SnTi3O8 in P2, #3 was studied in the Bethe-Salpeter equation (on r²SCAN's bands), where its BSE binding energy of the lowest singlet exciton equals 0.494 eV, its E(S1) − E(T1) equals 49.2 meV, its lowest bright exciton oscillator strength for optimally polarised light equals 4.4 per nm³, its total oscillator strength of the lowest bright exciton equals 1.46 per nm³, its energy difference ΔE between the first non-dark singlet state and the lowest singlet state equals 0.000 meV and its energy of the first bright exciton relative to the lowest singlet exciton equals 0.000 meV.

Within the Bethe-Salpeter equation (on r²SCAN's bands), tetragonal Ta2Bi2SrO9 is found to have a BSE binding energy of the lowest singlet exciton of 0.239 eV and an energy difference ΔE between the first non-dark singlet state and the lowest singlet state of 6 meV.

Within the Bethe-Salpeter equation (on r²SCAN's bands), cubic Lu2O3 is found to have a BSE binding energy of the lowest singlet exciton of 0.370 eV, an energy of the first bright exciton relative to the lowest singlet exciton of 0.000 meV, an energy difference ΔE between the first non-dark singlet state and the lowest singlet state of 0.000 meV, a total oscillator strength of the lowest bright exciton of 0.50 per nm³ and a lowest bright exciton oscillator strength for optimally polarised light of 0.5 per nm³.

alpha-Al2O3 was studied in the Bethe-Salpeter equation (on r²SCAN's bands), where its BSE binding energy of the lowest singlet exciton equals 0.513 eV, its E(S1) − E(T1) equals 101.2 meV, its lowest bright exciton oscillator strength for optimally polarised light equals 7.3 per nm³, its total oscillator strength of the lowest bright exciton equals 2.45 per nm³, its energy difference ΔE between the first non-dark singlet state and the lowest singlet state equals 0.000 meV and its energy of the first bright exciton relative to the lowest singlet exciton equals 0.000 meV. Experimentally, it has an exciton binding of 0.13 eV (from a model of the critical points, by vacuum ultraviolet spectroscopy).

Within the Bethe-Salpeter equation (on r²SCAN's bands), HfSnO4 in Cmmm is found to have a BSE binding energy of the lowest singlet exciton of 0.286 eV and an energy difference ΔE between the first non-dark singlet state and the lowest singlet state of 279 meV.

NdO2H2F in P2_1/m, #11 was studied in the Bethe-Salpeter equation (on r²SCAN's bands), where its BSE binding energy of the lowest singlet exciton equals 0.942 eV, its lowest bright exciton oscillator strength for optimally polarised light equals 4.56 per nm³, its total oscillator strength of the lowest bright exciton equals 1.52 per nm³, its energy difference ΔE between the first non-dark singlet state and the lowest singlet state equals 0.000 meV and its energy of the first bright exciton relative to the lowest singlet exciton equals 0.000 meV.

NbBi3O8 in Pc, #7 was studied in the Bethe-Salpeter equation (on r²SCAN's bands), where its BSE binding energy of the lowest singlet exciton equals 0.187 eV, its E(S1) − E(T1) equals 24.7 meV, its energy difference ΔE between the first non-dark singlet state and the lowest singlet state equals 0.000 meV and its energy of the first bright exciton relative to the lowest singlet exciton equals 0.000 meV.

CuEr3GeS7 in P6_3, #173 was studied in the Bethe-Salpeter equation (on r²SCAN's bands), where its BSE binding energy of the lowest singlet exciton equals 0.109 eV and its energy difference ΔE between the first non-dark singlet state and the lowest singlet state equals 109 meV.

Within the Bethe-Salpeter equation (on r²SCAN's bands), cubic AlLiK2F6 in Fm-3m, #225 is found to have a BSE binding energy of the lowest singlet exciton of 1.747 eV, an E(S1) − E(T1) of 302.1 meV, a lowest bright exciton oscillator strength for optimally polarised light of 18.7 per nm³, a total oscillator strength of the lowest bright exciton of 18.66 per nm³, an energy difference ΔE between the first non-dark singlet state and the lowest singlet state of 418 meV and an energy of the first bright exciton relative to the lowest singlet exciton of 418 meV.

thortveitite-type In2Ge2O7 in C2/m was studied in the Bethe-Salpeter equation (on r²SCAN's bands), where its BSE binding energy of the lowest singlet exciton equals 0.287 eV, its lowest bright exciton oscillator strength for optimally polarised light equals 0.9 per nm³, its total oscillator strength of the lowest bright exciton equals 0.29 per nm³, its energy difference ΔE between the first non-dark singlet state and the lowest singlet state equals 0.000 meV and its energy of the first bright exciton relative to the lowest singlet exciton equals 0.000 meV.

Within the Bethe-Salpeter equation (on r²SCAN's bands), AlSmH6 in R-3m, #166 is found to have a BSE binding energy of the lowest singlet exciton of 0.226 eV, a lowest bright exciton oscillator strength for optimally polarised light of 2.8 per nm³, a total oscillator strength of the lowest bright exciton of 1.86 per nm³, an energy difference ΔE between the first non-dark singlet state and the lowest singlet state of 35 meV and an energy of the first bright exciton relative to the lowest singlet exciton of 35 meV.

HgAsO3 in P-31m, #162 was studied in the Bethe-Salpeter equation (on r²SCAN's bands), where its BSE binding energy of the lowest singlet exciton equals 0.186 eV, its lowest bright exciton oscillator strength for optimally polarised light equals 1.5 per nm³, its total oscillator strength of the lowest bright exciton equals 0.49 per nm³, its energy difference ΔE between the first non-dark singlet state and the lowest singlet state equals 0.000 meV and its energy of the first bright exciton relative to the lowest singlet exciton equals 0.000 meV.